First-principles data

HgAl2Te4 (P-42m) was studied in DFT (LDA), where its bulk modulus B<sub>0</sub> equals 38 GPa.
Ir6GaAl5 (Cmmm) was studied in DFT-PBEsol, where its bulk modulus B<sub>0</sub> equals 247 GPa.
Within PET-OMat-S (machine-learned potential), IrNi<sub>4</sub> (Immm, no. 71) is found to have a bulk modulus B<sub>0</sub> of 217 GPa.
RhCu2Al4 (Cmmm) was studied in PET-OMat-S (machine-learned potential), where its bulk modulus B<sub>0</sub> equals 125 GPa.
FeS (P63/mmc) was studied in DFT-r2SCAN, where its bulk modulus B<sub>0</sub> equals 170 GPa. Experimentally, FeS (phase not stated) has a bulk modulus of 73 GPa.
KLuO<sub>2</sub> (P6<sub>3</sub>/mmc, no. 194) (at 10 GPa) was studied in PET-OMat-S (machine-learned potential), where its bulk modulus B<sub>0</sub> equals 127 GPa.
Within DFT-PBEsol, K<sub>5</sub>AgAs<sub>2</sub> (R-3m, no. 166) is found to have a bulk modulus B<sub>0</sub> of 19 GPa.
KSnP (P6<sub>3</sub>mc, no. 186) was studied in DFT (LDA), where its bulk modulus B<sub>0</sub> equals 35 GPa.
Within DFT-r2SCAN, BaInO<sub>3</sub> (Pm-3m, no. 221) is found to have a bulk modulus B<sub>0</sub> of 115 GPa.
Ca<sub>8</sub>Co (Fm-3m, no. 225) was studied in DFT-r2SCAN, where its bulk modulus B<sub>0</sub> equals 19 GPa.
Within r²SCAN+D3(BJ), Al<sub>2</sub>TeS<sub>4</sub> (C2/m, no. 12) is found to have a bulk modulus B<sub>0</sub> of 22 GPa.
Within DFT-r2SCAN, YSc<sub>2</sub>InC (P4/mmm, no. 123) is found to have a bulk modulus B<sub>0</sub> of 96 GPa.
IrPd<sub>2</sub> (I4/mmm, no. 139) (on the lattice of CoPd2) was studied in DFT-r2SCAN, where its bulk modulus B<sub>0</sub> equals 329 GPa.
Within DFT (LDA), NaCl-type PuSb is found to have a bulk modulus B<sub>0</sub> of 69 GPa. Experimentally, it has a bulk modulus of 68 GPa.
Mg4La4BiAs3O2 (Amm2) (on the lattice of Mg4La4BiSb3O2) was studied in DFT-PBEsol, where its bulk modulus B<sub>0</sub> equals 49 GPa.
Within PET-OMAD-S (machine-learned potential), GaAl<sub>4</sub>BP<sub>6</sub> (P3m1, no. 156) is found to have a bulk modulus B<sub>0</sub> of 88 GPa.
Within PET-OMat-S (machine-learned potential), CrPt (Pmma, no. 51) (on the lattice of VPt) is found to have a bulk modulus B<sub>0</sub> of 65 GPa.
Within MACE-MPA-0 (machine-learned potential), Pd<sub>2</sub>PtHg<sub>2</sub>O<sub>8</sub> (C2/m, no. 12) is found to have a bulk modulus B<sub>0</sub> of 94 GPa.
Within SevenNet-l3i5 (machine-learned potential), SrCaAuN (Cmcm) is found to have a bulk modulus B<sub>0</sub> of 46 GPa.
Ti<sub>10</sub>Mn<sub>8</sub>FeMo (I4/mmm, no. 139) was studied in MACE-MPA-0 (machine-learned potential), where its bulk modulus B<sub>0</sub> equals 165 GPa.
KHfS2 (R-3m) was studied in DFT (LDA), where its bulk modulus B<sub>0</sub> equals 72 GPa.
Within DFT-r2SCAN, CaMgSb<sub>2</sub> (I4/mmm, no. 139) is found to have a bulk modulus B<sub>0</sub> of 40 GPa.
Within DFT-r2SCAN, NbAsO5 (P4/nmm) is found to have a bulk modulus B<sub>0</sub> of 106 GPa.
Ir<sub>8</sub>Li<sub>3</sub>ZnGe<sub>4</sub> (I4/mmm, no. 139) was studied in DFT-r2SCAN, where its bulk modulus B<sub>0</sub> equals 201 GPa.
Cs<sub>4</sub>RbKAs<sub>2</sub> (P-6m2, no. 187) was studied in PET-MAD-S 1.6 (machine-learned potential), where its bulk modulus B<sub>0</sub> equals 12 GPa.
SrTlO<sub>6</sub>Br (P312, no. 149) was studied in optB88-vdW, where its bulk modulus B<sub>0</sub> equals 77 GPa.
TiVPd4 (C2/m) was studied in DFT-r2SCAN, where its bulk modulus B<sub>0</sub> equals 193 GPa.
Within PET-MAD-S 1.6 (machine-learned potential), Al<sub>4</sub>GeSb<sub>2</sub>Se (I-42m, no. 121) (on the lattice of Ga4GeSb2Se) is found to have a bulk modulus B<sub>0</sub> of 56 GPa.
In<sub>2</sub>Sn<sub>7</sub> (P-31m, no. 162) was studied in MACE-MPA-0 (machine-learned potential), where its bulk modulus B<sub>0</sub> equals 44 GPa.
Mn2FeCo (Imm2) was studied in DFT-PBEsol, where its bulk modulus B<sub>0</sub> equals 233 GPa.
Within PET-OMat-S (machine-learned potential), Y<sub>5</sub>LiIn<sub>4</sub> (P4/mmm, no. 123) is found to have a bulk modulus B<sub>0</sub> of 50 GPa.
Within PET-OMat-S (machine-learned potential), PdNi<sub>2</sub>Cd (P4/mmm, no. 123) is found to have a bulk modulus B<sub>0</sub> of 142 GPa.